[EAM (force field)] Cu3Ag5 (No. 123): lowest optical-branch frequency at the BZ center (negative for an imaginary mode) = 50.28 cm⁻¹
[hybrid DFT (HSE06)] Li4SnSiS6 (Cm): formation energy per atom = -1.1 eV/atom
[optPBE-vdW] Au4ScHfMg2Sr2 (No. 21), lattice parameters set to Sr2Mg2HfScPt4 values: calculated energy gap = 0.0 eV
[DFT (PBEsol)] RuNb2Ta2 (No. 139): length of lattice vector a = 3.197 Å, lattice constant c = 16.26 Å, theoretical density = 12.96 g/cm³, average nearest-neighbor distance ⟨dNN⟩ = 2.762 Å
[hybrid DFT (HSE06)] Fe5W (No. 189): elastic stiffness constant C33 = 617.5 GPa, elastic stiffness constant C44 = 168.8 GPa, Voigt-Reuss-Hill Poisson ratio ν_VRH = 0.283, longitudinal sound velocity vl (polycrystalline) = 6.804 km s⁻¹, polycrystalline transverse sound velocity = 3.742 km s⁻¹, elastic-constant Debye temperature TD = 563.6 K
[DFT (LDA)] alpha-PbO2-type SnO2 (Pbcn): cell volume per atom = 12 Å³ per atom [experimental value: SnO2 (P42/mnm): volume 11.92 Å³/atom (diffraction)]
[hybrid DFT (HSE06)] TlCsO2 (No. 166), under biaxial strain of -1.5% in the (0001) plane: calculated energy gap = 2.3 eV
[DFT (r2SCAN)] ordered CdSe0.6Te0.4 (No. 160), [0001] axis strained by +1.5%, remaining dimensions unchanged: calculated smallest valence-to-conduction band gap at the same k-point = 0.527 eV [experimental value: CdSe0.6Te0.4 (hexagonal, P63mc): band gap 1.55 eV (film, optical absorption)]
[r2SCAN+rVV10] Zn4RhNi (I4/mmm): cell volume per atom = 15 Å³ per atom
[PBE0] TlLaOSe2 (No. 39): cell volume per atom = 24 Å³ per atom
[HSEsol] Cs3FrI4 (No. 65): elastic-constant Debye temperature TD = 90.25 K
[r2SCANh+SOC] Hg2Cd4Se4TeS (No. 8): cell volume per atom = 29 Å³ per atom
[DFT (PBEsol)] InCd2KTe3Se (No. 8): hole effective mass (harmonic mean over directions) = 0.246 mₑ, Voigt–Reuss–Hill shear modulus = 9.26 GPa, VRH-averaged elastic modulus E = 24.01 GPa, maximum zone-centre vibrational frequency of the computational cell = 191.5 cm⁻¹, Voigt-Reuss-Hill Poisson ratio ν_VRH = 0.296, longitudinal sound velocity vl (polycrystalline) = 2.491 km s⁻¹
[DFT (PBEsol)] AlIn3NP3 (No. 8) (remark: without LO-TO splitting): ω_max(Γ) = 478 cm⁻¹
[SOGGA] NiN (No. 216), lattice parameters set to MnN values: mean density of states in a window of roughly ±0.2 eV centred on EF = 0.839 states/eV per atom, mean Fermi velocity ⟨vF⟩ = 5.124 10⁵ m/s, maximum site-projected spin moment = 0.000 Bohr magnetons
[r2SCAN-L] WMoBaK2O8 (No. 160): cell volume per atom = 17 Å³ per atom
[MS0] TaNi6Sn (P4/mmm): calculated energy gap = 0.0 eV
[GLLB-SC] BaPH (R3m): hole effective mass (harmonic mean over directions) = 0.431 mₑ
[r2SCAN+D3(BJ)] 6H-SiC (No. 186), under biaxial strain of +3% in the (11-20) plane: ε(0) = 10 [experimental value: unstrained SiC (6H, P63mc): static permittivity 9.7 (298 K)]
[DFT (r2SCAN)] SnSrO3 (No. 74), shear strain of +1.5% between the [010] and [100] directions: energy relative to the unstrained structure = 0.515 meV/atom, shear stress σs = 0.867 GPa
[DFT (r2SCAN)] Al6Ga3ZrHf2 (No. 69), at 4 GPa: cell volume per atom = 17 Å³ per atom
[PET-OMAD-S (machine-learned potential)] ZnNa2SiS4 (No. 82): cell volume per atom = 22 Å³ per atom
[DFT (r2SCAN)] TaNiSi (F-43m), at 15 GPa (remark: doubtful): ρ(300 K) = 74 μΩ cm
[BLYP] GaIrLaCa (No. 38): mean density of states in a window of roughly ±0.2 eV centred on EF = 0.782 states/eV per atom, mean Fermi velocity ⟨vF⟩ = 3.154 10⁵ m/s
[hybrid DFT (HSE06)] CuAu-ordered In0.5Ga0.5P (remark: doubtful: it includes the strain energy of another functional's geometry): mixing energy relative to InP and GaP in the F-43m structure = 26.83 meV/atom
[DFT (r2SCAN)] ZnNiSc2Si2 (No. 25): theoretical density = 4.737 g/cm³, average nearest-neighbor distance ⟨dNN⟩ = 2.465 Å, length of lattice vector a = 3.345 Å, b lattice parameter = 4.036 Å, lattice constant c = 7.016 Å, ⟨dNN⟩ (Sc site, 12-fold coordination) = 2.872 Å
[LDA (VWN)] Y4PNS2 (No. 10): mean density of states in a window of roughly ±0.2 eV centred on EF = 0.307 states/eV per atom
[r2SCAN+D3(BJ)] Pd5ScSb (No. 123): calculated energy gap = 0.0 eV
[DFT (PBEsol)] Sn3Ge2Si (Imm2): elastic-constant Debye temperature TD = 274.3 K
[PET-MAD-S 1.6 (machine-learned potential)] Sr2ScLaIr (P4/mmm): elastic stiffness constant C44 = 18.15 GPa, Voigt-Reuss-Hill Poisson ratio ν_VRH = 0.281, longitudinal sound velocity vl (polycrystalline) = 3.413 km s⁻¹, polycrystalline transverse sound velocity = 1.884 km s⁻¹, elastic-constant Debye temperature TD = 186.6 K
[PET-MAD-S 1.6 (machine-learned potential)] ordered CuBS0.5Se1.5 (No. 5): bulk modulus B = 95 GPa
[DFT (PBEsol)] rock-salt TiN (Fm-3m), +2.4% biaxial strain in the (111) plane, other dimensions held: in-plane ρλ product = 6.232 10⁻¹⁶ Ω m², ρλ along the c-axis = 5.944 10⁻¹⁶ Ω m², energy relative to the unstrained structure = 22.59 meV/atom, mean in-plane stress (negative in compression) = 15.46 GPa